DFT results

HfZr2GeO8 [P-4m2] | DFT (PBE) | formation energy -2.9 eV/atom
AgCu$_3$Ni$_2$Sn$_2$ [Pm] | SevenNet-l3i5 (machine-learned potential) | formation energy 0.0 eV/atom
YZn$_2$ [Fd$\bar{3}$m] | DFT (PBEsol) | formation energy -0.4 eV/atom [experimental value: YZn2 (Imma): formation enthalpy -143.8 kJ/mol, or -0.4968 eV/atom (powder, 298 K, zinc vapour pressure by dew point)]
aluminum monophosphide [P$\bar{6}$m2] | DFT (PBEsol) | formation energy -0.2 eV/atom [experimental value: AlP (F-43m): formation enthalpy -160 kJ/mol]
BaMoSb$_2$ [I4/mmm] | MACE-MPA-0 (machine-learned potential) | formation energy -0.3 eV/atom
Rb3TaO8 [I-42m] | MACE-MPA-0 (machine-learned potential) | formation energy -1.6 eV/atom
Ag$_3$CuNi$_2$Sn$_2$ [Pm] | DFT (PBEsol) | formation energy 0.0 eV/atom
Cu$_3$NiPt [P3m1] | DFT (PBEsol) | formation energy 0.2 eV/atom
ScTaMn4 [P-6m2] | DFT (PBE) (remark: doubtful: it includes the strain energy of another functional's geometry) | formation energy -0.2 eV/atom
Al$_2$As$_3$In$_4$Sb$_3$ [C2] | MACE-MPA-0 (machine-learned potential) | formation energy -0.2 eV/atom
YScO3 [I4/mcm] | DFT (PBEsol) (remark: doubtful: it includes the strain energy of another functional's geometry) | formation energy -3.6 eV/atom
Sc5In2N7 [C2/m] | SevenNet-l3i5 (machine-learned potential) | formation energy -1.3 eV/atom
C$_2$NbSi [P3m1] | SevenNet-0 (machine-learned potential) | formation energy -0.1 eV/atom
NiAuCo2In2 [P3m1] | rSCAN (remark: doubtful: it includes the strain energy of another functional's geometry) | formation energy 0.1 eV/atom
rutile SnO2 [P42/mnm] | PBE+D3 (remark: doubtful: it includes the strain energy of another functional's geometry) | formation energy -1.7 eV/atom [experimental value: formation enthalpy -577.63 kJ/mol (tetragonal, 298 K)]
CCr$_2$N [R$\bar{3}$m], ferromagnetically ordered | AM05 (remark: doubtful: it includes the strain energy of another functional's geometry) | formation energy -0.3 eV/atom
CsFeO$_3$Sr [Cmce] | PBE+U | formation energy -2.2 eV/atom
Sc4HfGeSi2O14 [Cm] | rSCAN (remark: doubtful: it includes the strain energy of another functional's geometry) | formation energy -3.4 eV/atom
Dy2Co5Al12 [R-3m] | DFT (PBE) | formation energy -0.4 eV/atom
spinel CuIr$_2$S$_4$ | rVV10 (remark: doubtful: it includes the strain energy of another functional's geometry) | formation energy -0.5 eV/atom
SnSi3O8 [Immm] | r²SCAN+D3(BJ) | formation energy -2.6 eV/atom
CoInNi [P3m1] | vdW-DF-cx | formation energy 0.4 eV/atom
Cr$_4$MgO$_8$ [F$\bar{4}$3m] | revPBE (remark: doubtful: it includes the strain energy of another functional's geometry) | formation energy -1.9 eV/atom
Ti5Mo2C3N4 [Cm] | DFT-LDA (remark: doubtful: it includes the strain energy of another functional's geometry) | formation energy -1.3 eV/atom